First-principles data

## Lu2Ru3Fe3Si4 in P2/m
PET-OMat-S (machine-learned potential) results
average volume per atom: 14.8 Å³/atom

## cadmium tin sulfide (CdSnS2) in P4mm, at 1 GPa
rev-vdW-DF2 results
average volume per atom: 23.4 Å³/atom

## O3SiZn in Ibam, -2% biaxial strain in the (100) plane
DFT (PBEsol) results
average volume per atom: 13.4 Å³/atom
expt.: unstrained O3SiZn (C2/c): volume = 11.05 Å³/atom (diffraction)

## indium nitride (InN) in F-43m, at 4.5 GPa
DFT (PBE) results
average volume per atom: 15.5 Å³/atom
expt.: InN (P63mc) at ambient pressure: volume = 15.39 Å³/atom (diffraction)

## ordered In0.75Ga0.25P in Pmmm
PET-OMAD-S (machine-learned potential) results
average volume per atom: 20.0 Å³/atom

## copper gallium selenide (CuGaSe2) in P63/mmc
MACE-MPA-0 (machine-learned potential) results
average volume per atom: 23.4 Å³/atom
expt.: CuGaSe2 (I-42d): volume = 21.76 Å³/atom (293 K, diffraction)

## In7P5As2 in Imm2, Imm2 order with 43% unlike pairs
PET-OMat-S (machine-learned potential) results
average volume per atom: 27.3 Å³/atom

## Ge2HfO8Si in Pmmm
r2SCAN meta-GGA results
average volume per atom: 9.8 Å³/atom

## mercury oxide (Hg2O) in Pn-3m
DFT-LDA results
average volume per atom: 21.8 Å³/atom

## FeNiTe2 in P-3m1, -1.2% biaxial strain in the (11-20) plane
DFT (PBE) results
average volume per atom: 18.2 Å³/atom

## PtZrSe4 in P-3m1
DFT-LDA results
average volume per atom: 21.4 Å³/atom

## SiGe in Pmma
r2SCAN meta-GGA results
average volume per atom: 21.3 Å³/atom

## spinel N4Si3
PBE+D3(BJ) results
average volume per atom: 8.3 Å³/atom
expt.: N4Si3 (P63/m): volume = 10.40 Å³/atom (295 K, diffraction)

## Ga3B3N4P2 in P3m1, at 1.5 GPa
rev-vdW-DF2 results
average volume per atom: 11.6 Å³/atom

## L12 TiPt3 in Pm-3m
DFT-LDA results
average volume per atom: 14.5 Å³/atom
expt.: volume = 14.80 Å³/atom (diffraction)

## cubic PbTiO3 in Pm-3m, at 10 GPa
MACE-MPA-0+D3(BJ) (machine-learned potential) results
average volume per atom: 11.7 Å³/atom
expt.: PbTiO3 (P4mm) at ambient pressure: volume = 12.68 Å³/atom (298 K, diffraction)